Calculated properties

formula & symmetry & system & method & mean atomic volume [A^3/atom] & measured \\
\hline
alpha-Ti & P63/mmc & -3.6% biaxial strain in the (0001) plane & LDA & 15.5 & unstrained Ti (P63/mmc): volume = 17.64 Å³/atom (diffraction) \\
AlB2-type lutetium diboride & - & - & PBE & 11.2 & volume = 11.26 Å³/atom (diffraction) \\
ordered ZnS0.5Te0.5 & P-4m2 & (001) biaxial strain, ε = +1.2% & PBEsol & 23.6 & - \\
HfNiSi & F-43m & - & r2SCAN & 15.9 & - \\
tetragonal palladium monoxide & - & at 10 GPa & PBE & 12.3 & PdO (P42/mmc) at ambient pressure: volume = 12.23 Å³/atom (diffraction) \\
calcium acetylide (CaC2) & I4/mmm & at 15 GPa & PBEsol & 13.0 & CaC2 (P-1) at ambient pressure: volume = 16.32 Å³/atom (diffraction) \\
Sn2Co & I4/mcm & - & PBEsol & 17.7 & volume = 18.42 Å³/atom (diffraction) \\
rock-salt LaP & Fm-3m & +1.5% uniaxial strain along [001] & MACE-MPA-0 (machine-learned potential) & 28.1 & unstrained LaP (Fm-3m): volume = 27.18 Å³/atom (diffraction) \\
antiperovskite Sc3BIn & Pm-3m & - & LDA & 19.2 & volume = 18.96 Å³/atom (diffraction) \\
HfTaB4 & Pmmm & - & PBEsol & 9.4 & - \\
rock-salt niobium(IV) carbide & - & (001) biaxial strain, ε = -1.6% & MEAM (force field) & 11.6 & unstrained NbC (Fm-3m): volume = 11.16 Å³/atom (diffraction) \\
magnesium germanium nitride (MgGeN2) & R3m & (0001) biaxial strain, ε = -1.2% & PET-MAD-S 1.6 (machine-learned potential) & 11.7 & - \\